[r²SCAN+SOC] AgCu2SbTe4 (I-42m), under an applied pressure of 2 GPa: volume = 29 Å³/atom
[GFN1-xTB (tight binding)] beta-silicon nitride, ε_[0001] = +2%, uniaxial: volume = 11 Å³/atom [experiment: unstrained Si3N4 (P63/m): volume 10.42 Å³/atom (diffraction)]
[DFT (PBEsol)] Nb5Ni (Cmmm), under an applied pressure of 5 GPa: volume = 16 Å³/atom [experiment: Nb5Ni (Fd-3m) at ambient pressure: volume 16.44 Å³/atom (diffraction)]
[DFT (PBEsol)] MgPtPdAu (Pmmm): volume = 15 Å³/atom
[PET-OMat-S (machine-learned potential)] Hf3TaC2N2 (Cmmm): volume = 12 Å³/atom
[DFT (LDA)] NaBiTe2 (R3m): volume = 32 Å³/atom
[r²SCAN+SOC] TiNbGaAl (Pmmm): volume = 16 Å³/atom
[DFT (LDA)] Mg2Cu3S4Te (R3m): volume = 20 Å³/atom
[SCAN+rVV10] MgPtPdSn (F-43m): volume = 16 Å³/atom
[GFN1-xTB (tight binding)] InGa2Al2P5 (I-4m2): volume = 23 Å³/atom
[hybrid DFT (HSE06)] BaFeZnF6 (P312): volume = 16 Å³/atom
[optB88-vdW] Pb4Se2STe (Cm): volume = 32 Å³/atom